Computed values

FePtCu (space group Imm2) by PBEsol+DMFT => maximum dynamically screened moment of a d shell in the paramagnetic state 2.582 μB, largest equal-time local magnetic moment of any d shell 2.791 μB
(1 1 0) AlSiY surface (space group No. 109), slab thickness = 7.2 Å by PET-MAD-S 1.6 (machine-learned potential) => surface formation energy 1.15 J/m²
InMgNSc₂ (space group No. 123), neutral V_In center, 30 atoms per supercell by r2SCAN+D3(BJ) => mean density of states in a window of roughly ±0.4 eV centred on EF 0.355 states/eV per atom
Ag₂LaZn₁₀ (space group No. 2), neutral V_Zn center (next to 2 Ag, 1 La and 11 Zn), supercell size: 26 atoms, reference: pure elements by PBEsol => formation energy 1.10 eV
(1 1 0) CuInSn surface (space group No. 216), slab thickness = 17.8 Å by HISS => WF 4.39 eV
FeAsO4 (space group P-1) by HSE06 => computed largest spacing between adjacent energy levels near the Fermi level 4.148 eV, computed gap between the highest occupied and lowest unoccupied levels 4.148 eV, largest atomic spin magnetic moment 4.076 μB [observed: FeAsO4 (P21/c): ordered moment 4.01 μB (for Fe, 4.2 K, time-of-flight neutron powder diffraction)]
Nb3WNi4Ge4 (space group Pm) by SevenNet-0 (machine-learned potential) => bulk modulus 190 GPa
TiAl2 (space group Cmmm), Ru substituting for Al (site 1 of 3), 4.17% Ru by r2SCAN+SOC => mean density of states in a window of roughly ±0.4 eV centred on EF 0.511 states/eV per atom
(1 1 0) Ni₅Pt₄ surface (space group No. 12), slab thickness = 10.0 Å by r2SCAN => surface formation energy 2.27 J/m²
Cd₄S₃Se₂Zn (space group No. 8) by r2SCAN => computed direct band gap 1.318 eV
PtTiNb2S8 (space group P3m1) by PBEsol => mean density of states in a window of roughly ±0.4 eV centred on EF 0.379 states/eV per atom
AgScZn₂ (space group No. 225), neutral Sc_Ag center, supercell size: 32 atoms, reference: pure elements by LDA (remark: doubtful: it includes the strain energy of another functional's geometry) => formation energy -0.03 eV
ordered BeCl₁.₅I₀.₅ (space group No. 8), neutral V_Cl center (site 1 of 3), 36 atoms per supercell by DD-r2SCANH => computed largest spacing between adjacent energy levels near the Fermi level 4.663 eV, computed gap between the highest occupied and lowest unoccupied levels 4.663 eV, net spin magnetization integrated over the cell 1 μB, largest atomic spin magnetic moment 0.168 μB
CoGe₂Hf₂ (space group No. 65), Ir_Co center, 1/6 substitution by PET-OMat-S (machine-learned potential) => energy of substitution -0.77 eV
(112̄0) AuC₂SbTi₄ surface (space group No. 187), slab thickness = 6.2 Å by r2SCAN => nearest-neighbor distance averaged over all atoms 2.207 Å, z_max − z_min of the slab's atomic positions 5.723 Å, shortest interatomic distance 1.984 Å
(0 1 0) In₂Pd₂RhSnY₃ surface (space group No. 38), slab thickness = 13.2 Å by r2SCAN => mean density of states in a window of roughly ±0.2 eV centred on EF 0.637 states/eV per atom
Ca₂NSbZn (space group No. 11) by HSEsol => hole effective mass (harmonic mean over directions) 0.209 m_e
(112̄0) CdCl₆KSb surface (space group No. 149), slab thickness = 13.7 Å by r2SCAN+SOC (remark: doubtful: it includes the strain energy of another functional's geometry) => surface formation energy 0.15 J/m²
HfSnS2Te2 (space group Cm), neutral Sn vacancy (next to 2 S and 4 Te), 36-atom cell by r2SCAN (remark: doubtful: the average over energy may be far from the value at the Fermi level itself, and can even change the other way) => mean density of states in a window of roughly ±0.4 eV centred on EF 0.213 states/eV per atom
(1 0 0) Rh₈Ru surface (space group No. 139), slab thickness = 12.0 Å by r2SCAN => nearest-neighbor distance averaged over all atoms 2.596 Å, z_max − z_min of the slab's atomic positions 10.52 Å, shortest interatomic distance 2.549 Å
Br₁₀RbS₂Ta₂Tl₃ (space group No. 25) by vdW-DF3-opt2 => computed energy gap 1.53 eV
CoSiZr (space group No. 129), Al_Si center, 1/8 substitution by SG4 => mean density of states in a window of roughly ±0.4 eV centred on EF 0.748 states/eV per atom
Hg₄Pd₃Zr (space group No. 139) by PBEsol => cell volume per atom 18.3 A^3/atom
Br₂Cl₄Fr₂Po (space group No. 139), neutral V_Po center, 36 atoms per supercell by r2SCAN (remark: doubtful: the cell's symmetry or starting geometry may have kept it from a lower structure) => computed largest spacing between adjacent energy levels near the Fermi level 1.845 eV, computed gap between the highest occupied and lowest unoccupied levels 0.081 eV